DFT results

AlRh₂Mg (P4/mmm, tetragonal)
functional: HISS
bulk modulus K: 170 GPa

InPt₂Cd (Pmm2, orthorhombic)
functional: PET-OMat-S (machine-learned potential)
bulk modulus K: 136 GPa

Ag2AuSbTe4 (I-42m)
functional: DFT-PBEsol
bulk modulus K: 51 GPa

BiTl₃Te₄ (I4/mmm, tetragonal)
functional: DFT-PBEsol
bulk modulus K: 40 GPa

Fe2Co4NiPtB4 (Amm2)
functional: DFT-PBEsol
bulk modulus K: 269 GPa

Ga₂La₂TeSe₃ (Pm, monoclinic)
functional: DFT-PBEsol
bulk modulus K: 63 GPa

MoAlSi (Fdd2)
functional: PET-OMAD-S (machine-learned potential)
bulk modulus K: 172 GPa

Pt₂YSr (Amm2, orthorhombic)
functional: DFT-PBEsol
bulk modulus K: 74 GPa

Sc2TiPt3 (Immm)
functional: SevenNet-l3i5 (machine-learned potential)
bulk modulus K: 156 GPa

Ge₇C (Pmm2, orthorhombic)
functional: DFT-HSE06
bulk modulus K: 86 GPa

ZnP₂ (Pna2₁, orthorhombic)
functional: DFT-PBEsol
bulk modulus K: 78 GPa
experimental value: ZnP2 (P43212): bulk modulus = 62.91 GPa (listed as experimental)

LiKTe (P6₃/mmc, hexagonal)
functional: DFT (LDA)
bulk modulus K: 23 GPa